Computed values

WO3 in P4/nmm, biaxially strained by -1% in the (110) plane by PBE (remark: doubtful) -> smallest first-neighbour distance of tungsten 1.753 Å
Hg3Sb in Pmmm by PET-OMat-S (machine-learned potential) -> average volume per atom 28 Å3/atom
ZnBaOSe in Pm, biaxially strained by -3% in the (001) plane by PW91 -> electron effective mass m* 0.36 m_e
γ''-FeN, under an applied pressure of 12 GPa by r2SCAN (remark: doubtful) -> average volume per atom 9 Å3/atom; vs experimental value: FeN (F-43m) at ambient pressure: volume = 9.99 Å³/atom (diffraction)
γ-CuTi, under an applied pressure of 6 GPa by PET-MAD-S 1.6 (machine-learned potential) (remark: without LO-TO splitting) -> top zone-centre optical mode 322 cm⁻¹
InAlPSb in R3m by r²SCAN+D3(BJ) -> theoretical minimum direct energy gap 0.572 eV
ordered CuIn0.5Al0.5O2 in P-3m1 by PBEsol -> elastic stiffness coefficient c33 449.8 GPa, elastic stiffness coefficient c44 24.11 GPa
CdPb2F6 in I4/mmm by PBE -> calculated density 7.277 g/cc, mean NN distance 2.329 Å, length of lattice vector a 4.551 Å, unit-cell edge length c 14.12 Å, mean Cd-site bond distance (CN = 6) 2.252 Å
ordered In0.25Ga0.5Al0.25Se in P3m1, biaxially strained by -2% in the (0001) plane by HSE06@PBE -> theoretical band-gap energy 1.6 eV
wurtzite AlAs by PBE -> theoretical band-gap energy 1.7 eV; vs experimental value: AlAs (phase not stated): band gap = 2.24 eV (4 K)
CrNb2HfC4 in R3m by r2SCAN -> net magnetization 0.3 μ_B/atom
ZrW3S4Se4 in P-6m2, biaxially strained by -1.2% in the (0001) plane by GFN1-xTB (tight binding) (remark: doubtful: it relaxed to a cell whose proportions differ from the given one's by over 8%) -> average volume per atom 19 Å3/atom